Calculated properties

When MoP2 (C2/m) is measured, c = 7.472 Å (X-ray diffraction, on the paper's own axes).
Task: estimate the r2SCAN meta-GGA result for molybdenum diphosphide (MoP2) (space group C2/m) (at 12 GPa).
Answer: lattice parameter a 8.336 Å, b 3.091 Å, c 7.379 Å, ρ 6.326 g/cc, avg. NN distance r_NN 2.350 Å and shortest P–neighbor distance in the first coordination shell 2.153 Å

Task: estimate the HSE06 hybrid DFT result for tungsten(III) oxide (W2O3) (space group R-3c).
Answer: volume per atom 10.4 Å^3/atom